First-principles data

CaMg2Sb2 [No. 164]; PBE0@PBE; calculated smallest direct gap 2.626 eV
PbSb2O6 [No. 162], 6 GPa; PBEsol; calculated smallest direct gap 2.242 eV
zinc-blende ZnTe, -0.5% biaxial strain parallel to (001); LAK; calculated smallest direct gap 1.796 eV [experiment: unstrained ZnTe (F-43m): band gap = 2.3 eV (300 K)]
cubic BP, uniaxial strain ∥ [111]: +1.2%; PBE; calculated smallest direct gap 3.193 eV [experiment: BP (F-43m): smallest direct gap = 4.25 eV (film, photo- and electroreflectance)]